Computed values

formula, space group, case, functional, atomic volume [Å^3/atom], measured
TiNi, P-6m2, at 7.5 GPa, PBE, 13.1, TiNi (P21/m) at ambient pressure: volume 13.69 Å³/atom (diffraction)
rhombohedral Pb2OS, "R-3m, rhombohedral", -, LDA, 20.4, -
rhombohedral SnSSe, "R3m, rhombohedral", -1.6% strain applied along the [1-100] axis, SevenNet-0 (machine-learned potential), 26.1, -
C5Si3, P3m1, -, PBEsol, 9.1, -
monoclinic ordered Ge0.1Si0.9, "Cm, monoclinic", -2% strain applied along the [010] axis, PET-MAD-S 1.6 (machine-learned potential), 20.2, -
tetragonal ordered Ba0.5Sr0.5HfO3, "P4/mmm, tetragonal", -, PBEsol, 14.1, -
tetragonal Fe5Pt2Ni3, "P4/mmm, tetragonal", ε_biax = +0.5% in the (001) plane, PET-OMat-S (machine-learned potential), 12.3, -
Mg6SiSnGe, Imm2, +2.4% biaxial strain in the (010) plane, PET-OMat-S (machine-learned potential), 24.0, -